Simulation summary

In the lab, Nd2O2S (P-3m1) shows a formation enthalpy of -1734 kJ/mol (powder, average of compiled experimental values). Nd₂O₂S (P3̄m1) was studied in r²SCAN+rVV10, where its formation energy equals -3.42 eV/atom.

Experiment gives Ba3O9Tm4 (R3) a volume of 16.51 Å³/atom (diffraction). Within r²SCAN, Ba₃O₉Tm₄ (R3) is found to have a volume of 16.3 Å³/atom.

Nb₁₃Pd₃ (R3̄m) was studied in r²SCAN, where its computed band gap equals 0.00 eV.

Li₅O₅Ta (C2/m) was studied in Boltzmann equation in r²SCAN, where its share of the lattice thermal conductivity that is tunnelling between modes at 300 K by the Boltzmann equation in r2SCAN equals 12.62 %, its ratio of the best direction's lattice thermal conductivity to the worst's at 300 K by the Boltzmann equation in r2SCAN equals 2.14, its lattice thermal conductivity in its worst direction at 300 K by the Boltzmann equation in r2SCAN equals 3.66 W/(m K), its mean width of the phonons, as a share of their frequency, at 300 K by the Boltzmann equation in r2SCAN equals 4.67 % and its mean lattice thermal conductivity in r2SCAN at 300 K equals 5.11 W/(m K).

Within r²SCAN+rVV10, S₃SbSc (Pnma) (temperature: 300) is found to have a lattice thermal conductivity in its best direction at 300 K by the Boltzmann equation in r2SCAN of 5.41 W/(m K), a mean lattice thermal conductivity with one isotope of each element at 300 K by the Boltzmann equation in r2SCAN of 2.72 W/(m K), a share of the heat-carrying phonons' scattering that is by four-phonon collisions at 300 K by the Boltzmann equation in r2SCAN of 10.7 %, a free path beyond which half of the heat is carried at 300 K by the Boltzmann equation in r2SCAN of 13.6 nm, a lattice thermal conductivity along a at 300 K by the Boltzmann equation in r2SCAN of 1.55 W/(m K) and a lattice thermal conductivity along b at 300 K by the Boltzmann equation in r2SCAN of 5.41 W/(m K).

Li5Cu2Ni3O10 (P-1) was studied in r²SCAN, where its density equals 4.94 g/cm³, its energy above competing phases equals 52 meV/atom and its cohesive energy equals 4.32 eV/atom.

Within r²SCAN, Ge₂Ni₃Sr (P6₃/mmc) is found to have a shear modulus of 39 GPa and a Young's modulus of 104 GPa.

In₅Mg₇(311) (C2/m) was studied in r²SCAN, where its work function equals 3.87 eV.

Within strained cells' stresses (r²SCAN+rVV10), 2H-SnS2 (P-3m1) (temperature: 600, bands: hse06, carriers: holes, doping: 19) is found to have a longitudinal modulus, as AMSET was given it of 66 GPa.

Hf4GaC2 (Cmcm) was studied in phonons alone in PBEsol, at 300 K, where its mean free path of electrons at 300 K equals 5.4 nm.

As measured, AlCuO2 (R-3m) has a density of 5.104 g/cm³ (rhombohedral, X-ray). Within r²SCAN, delafossite AlCuO₂ (R3̄m) is found to have a density of 5.12 g/cm³ and an energy above competing phases of -25 meV/atom.

Within r²SCANh, CdGaSSb (Pca2₁) (remark: without LO-TO splitting) is found to have a highest zone-center phonon frequency of 309 cm-1.